First-principles data

With PET-OMat-S (machine-learned potential), we obtain for ZrSiC2 [P3m1] (remark: without LO-TO splitting) a highest optical phonon frequency at Γ of 845 cm^-1.

As measured, unstrained ZnSe (F-43m) has a static permittivity of 9.1 (unclamped). Calculations on tetragonal ZnSe [P4/nmm, no. 129] (+3% biaxial strain in the (001) plane, other dimensions held) with PBE+D3(BJ) (remark: doubtful) yield a static dielectric constant ε_0 of 13.9.

Calculations on rhombohedral Ca2SiCO6 [R32, no. 155] with PBE yield an a-axis lattice constant of 5.264 Å, a c-axis lattice parameter of 16.98 Å, a density of 2.644 g/cm3 and an average nearest-neighbor distance of 1.622 Å.

With vdW-DF-cx, we obtain for tetragonal GeSi3 [P-4m2, no. 115] an incompressibility of 82 GPa.

Calculations on tetragonal perovskite PbTiO3 (-3.6% biaxial strain in the (110) plane) with vdW-DF-cx (remark: doubtful: it includes the strain energy of another functional's geometry) yield a strain energy of -1.200 meV/atom.

Experiment gives Mg0.5Zn0.5O (alloy) a band gap of 4.5 eV (film). With rSCAN, we obtain for rhombohedral MgZnO2 [R-3m, no. 166] a computed energy gap of 3.34 eV.

With PBEsol, we obtain for monoclinic Ti3SiSe8 [C2/m, no. 12] a DOS near E_F (about ±0.4 eV) of 0.362 states/eV per atom.

With GFN1-xTB (tight binding), we obtain for cubic SnGe [F-43m, no. 216] (at 4.5 GPa) an atomic volume of 26.6 Å3/atom.

Calculations on cubic Ba2ZrTiO6 [Fm-3m, no. 225] (+1% biaxial strain in the (001) plane) with r2SCAN (remark: without LO-TO splitting) yield a highest optical phonon frequency at Γ of 766 cm^-1.

Calculations on rhombohedral Al2InGaO6 [R3, no. 146] with BLYP+D3 (remark: doubtful) yield a hole effective mass (harmonic mean over directions) of 2.272 m₀.

Calculations on hcp Lu (-1.5% uniaxial strain along [0001]) with PET-OMAD-S (machine-learned potential) yield a lowest zone-centre optic mode frequency (negative when imaginary) of 67.20 cm^-1.

As measured, BaTiO3 (Pm-3m) has a volume of 12.89 Å³/atom (diffraction). With PBE+SOC, we obtain for cubic BaTiO3 [Pm-3m] an atomic volume of 13.1 Å3/atom.

Calculations on orthorhombic HfZrO4 [Pmmn, no. 59] (+4.5% shear strain between [100] and [001]) with vdW-DF2 (remark: doubtful) yield a hole effective mass (harmonic mean over directions) of 1.661 m₀.

Calculations on orthorhombic WMoN2 [Pmc2_1, no. 26] (-3% biaxial strain in the (100) plane) with r2SCAN yield an atomic volume of 9.7 Å3/atom.

With r2SCAN+D3(BJ), we obtain for vacancy-ordered double perovskite Cs2SnCl6 (+2.4% uniaxial strain along [001]) a strain energy of 0.635 meV/atom and a uniaxial stress σ (positive in tension) of 0.359 GPa.

With LDA, we obtain for tetragonal LaYAl2O6 [I-42m, no. 121] (+2.4% uniaxial strain along [110], other dimensions held) a computed minimum direct energy gap of 3.527 eV.

Calculations on tetragonal NdPd2Si2 [I4/mmm, no. 139] (+0.8% biaxial strain in the (001) plane) with PBEsol yield a strain along the (001) plane normal of -0.834 %.

With PET-OMAD-S (machine-learned potential), we obtain for tetragonal Na4MgCd [I422, no. 97] a ΔE_f of 0.02 eV atom⁻¹.

Calculations on rhombohedral PbSb2O6 [R-3m, no. 166] with MS2 (remark: doubtful: it includes the strain energy of another functional's geometry) yield a ΔE_f of -1.43 eV atom⁻¹.

Calculations on a nanosheet of Re2S3Se (on the lattice of W2S3Se) with PBE yield a computed energy gap of 0.00 eV.

With r2SCAN, we obtain for monoclinic Cs2Ag2CrO4 [C2/m, no. 12] a magnetization M of 0.22 μ_B/atom.

Calculations on SrAl2Te4 [I422] (on the lattice of BaAl2Te4) with rev-vdW-DF2 yield a Voigt–Reuss–Hill shear modulus of 12.67 GPa, a VRH-averaged elastic modulus E of 31.45 GPa, a C11 of 26.05 GPa, a C12 of 16.75 GPa and a C13 of 10.27 GPa.

With rev-vdW-DF2, we obtain for rhombohedral InPO3 [R3m, no. 160] (+1.5% uniaxial strain along [11-20]) a computed minimum direct energy gap of 1.020 eV.

Calculations on Nb4BCP2 [P-3m1] with PBEsol yield a ΔE_f of -0.92 eV atom⁻¹.